When Ag₂SbGaSe₄ (Ama2) is calculated with hybrid DFT (HSE06), the calculated band gap E_g is 0.4 eV.
When beta-MoNi₄ (uniaxial [110] strain of -0.75%) is calculated with DFT (PBEsol), the calculated band gap E_g is 0.0 eV. In the lab, unstrained MoNi4 (I4/m) shows a band gap of 0 eV (metallic, no gap).
When rutile-type ZrO2 (P42/mnm) is calculated with DD-r2SCANH, the calculated band gap E_g is 5.9 eV. Experimentally, ZrO2 (P21/c) has a band gap of 5.5 eV.
We ran hybrid DFT (HSE06) on Ti₃MoCo₂Si₂Ge (Pm) and found that its calculated band gap E_g is 0.0 eV.